Within HSE06, a sheet of In2TeSe (remark: doubtful) is found to have an ionization potential of 5.78 eV.
In experiments on GaN (F-43m), the highest zone-centre phonon is 552 cm⁻¹. Within PBEsol, beta-gallium nitride (remark: without LO-TO splitting) is found to have a top zone-centre optical mode of 537 1/cm.
Within PBE, W$_{2}$VNb (space group P2/m) (-1.2% uniaxial strain along [010]) is found to have an a of 2.769 Å, a b-axis lattice constant of 4.413 Å, a unit-cell parameter c of 5.260 Å, a ρ$_{calc}$ of 13.40 g/cm³, an average nearest-neighbor distance ⟨d$_{NN}$⟩ of 2.708 Å and a shortest W–X distance (X in the first shell) of 2.699 Å.
Within PBE0@PBE, buetschliite (CaK$_{2}$C$_{2}$O$_{6}$) (-2% biaxial strain in the (10-10) plane) is found to have a calculated energy gap of 7.38 eV.